DFT results

Crystal  Symmetry  System  lab value  Theory  Remark  Result
monoclinic WMo₃S₆Se₂  Cm  +4.5% biaxial strain in the (100) plane, other dimensions held  -  r²SCAN+D3(BJ)  doubtful: the gap is so narrow that the bands may be inverted  mean electron effective mass 0.58 electron masses
trigonal Sn₆C₅Ge  P31m  -  -  hybrid DFT (HSE06)  -  computed smallest direct gap 0.867 eV
HfTaSi  Pnma  -  -  SevenNet-l3i5 (machine-learned potential)  -  lowest optical phonon at the zone centre (negative if imaginary) 68.41 cm⁻¹
monoclinic K₂TiCl₆ (potassium hexachlorotitanate(IV))  P2₁/c  on the lattice of K2SnCl6  -  DFT (r2SCAN)  doubtful  hole mass (harmonic mean over directions) 4.549 m_e
AlAsNP  P3m1  on the lattice of AlSbNP  -  RPBE  -  computed smallest direct gap 1.044 eV
rhombohedral KLiTa₂O₆  R3  -0.75% biaxial strain in the (0001) plane  -  DFT-PBEsol  -  lowest optical phonon at the zone centre (negative if imaginary) 59.62 cm⁻¹; mean electronic relative permittivity 5.106; long-wavelength refractive index (mean over directions) 2.260; birefringence (extraordinary less ordinary index) -0.014
V2Se3Te  P3m1  -  -  DFT-PBE  -  net magnetic moment 0.23 μB per atom
tetragonal InGa₅Sc₂N₈  P4̄2m  -  -  DFT (r2SCAN)  -  formation energy -0.82 eV per atom
monoclinic BaCoNiF₆  Cc  -  -  PBE+U  -  net magnetic moment 0.11 μB per atom
cubic indium monoarsenide  F4̄3m  -3% biaxial strain in the (001) plane  -  DFT-PBEsol  -  energy relative to the unstrained cell 12.38 meV/atom; mean in-plane stress, positive in tension -2.421 GPa
orthorhombic SbNbSe₄  Cmmm  -  -  DFT-PBE  -  volume 28.0 Å³ per atom
rock-salt NaCl  Fm-3m  -  static permittivity = 5.62 (293 K, at 2 MHz)  DFT-PBEsol  -  static dielectric constant 5.8
IrCo4Al7  Pmmm  -0.5% biaxial strain in the (001) plane  -  DFT-PBE  -  density of states within about 0.4 eV of the Fermi level 0.627 states/eV per atom; energy relative to the unstrained cell 0.928 meV/atom; mean in-plane stress, positive in tension -1.889 GPa
PdAuBi8  C222  -1.5% uniaxial strain along [010]  -  PET-OMat-S (machine-learned potential)  -  energy relative to the unstrained cell 1.057 meV/atom; uniaxial stress, positive in tension -0.852 GPa
V3Te4  C2/m  -  volume = 22.29 Å³/atom (diffraction)  PET-OMat-S (machine-learned potential)  doubtful: it relaxed to a cell whose proportions differ from the given one's by over 8%  volume 24.1 Å³ per atom
orthorhombic B₄AlP₄As  Imm2  -  -  MACE-MPA-0 (machine-learned potential)  -  lowest optical phonon at the zone centre (negative if imaginary) 104.3 cm⁻¹
trigonal HgMgSe₂  P3m1  P3m1 order with 38% unlike pairs  -  DFT-PBE  doubtful: it includes the strain energy of another functional's geometry  energy relative to the P63mc order -5.857 meV/atom
rhombohedral TaMoC₂  R3̄m  at 9 GPa  -  WC  -  density of states within about 0.2 eV of the Fermi level 0.432 states/eV per atom; mean Fermi velocity 5.851 10⁵ m/s
3R-copper indium oxide  -  -  -  LDA+U  -  computed smallest direct gap 1.540 eV
trigonal LaYO₃ (lanthanum yttriate)  P3m1  -  -  MACE-MPA-0+D3(BJ) (machine-learned potential)  -  volume 14.9 Å³ per atom
monoclinic GeCSe₄  Cc  +3.38% shear strain between [100] and [010]  -  PBEsol+D3(BJ)  -  computed smallest direct gap 1.128 eV
trigonal Ge₂BiGaTe₅  P3m1  -4.5% biaxial strain in the (0001) plane  -  rev-vdW-DF2  -  volume 27.4 Å³ per atom
hcp rhenium  -  -0.75% biaxial strain in the (0001) plane  -  PET-OMAD-S (machine-learned potential)  -  lowest optical phonon at the zone centre (negative if imaginary) 115.8 cm⁻¹
cubic Ba₃GeS₄  Pm3̄m  -  -  MACE-MPA-0 (machine-learned potential)  -  longitudinal speed of sound in a polycrystal 4.400 km/s; transverse speed of sound in a polycrystal 2.464 km/s; elastic Debye temperature 260.1 K